cobalt hydroxychloride (Co₂(OH)₃Cl) in C2/m, at 300 K | r2SCAN+U | phonon frequency at which cumulative κ_lat reaches 50% of the total 61 1/cm | phonon frequency at which cumulative κ_lat reaches 90% of the total 140 1/cm
lutetium oxide (Lu₂O₃) in R-3c | r2SCAN | Fröhlich polaron constant α of conduction electrons 1.62 | Eb (electron polaron) 119 meV | effective mass of the electron polaron 0.56 m0 | Fröhlich polaron coupling constant for holes 4.99 | hole polaron binding energy 383 meV | hole-polaron mass m_pol 16 m0
TaRhSn in F-43m | r2SCAN | highest longitudinal piezoelectric constant e 0.80 C/m2 | maximum longitudinal piezoelectric strain coefficient 4.9 pC/N | maximum shear piezoelectric charge constant 8.5 pC/N | absolute value of the hydrostatic piezoelectric modulus dh 0.0 pC/N | effective g33 along the optimum direction 20.2 mV m/N | maximum k_t² 0.9 %
Cs₂Pt₃S₄ in Fmmm | r2SCAN+rVV10 | mean atomic volume 26.2 A^3/atom [expt.: volume = 26.22 Å³/atom (diffraction)]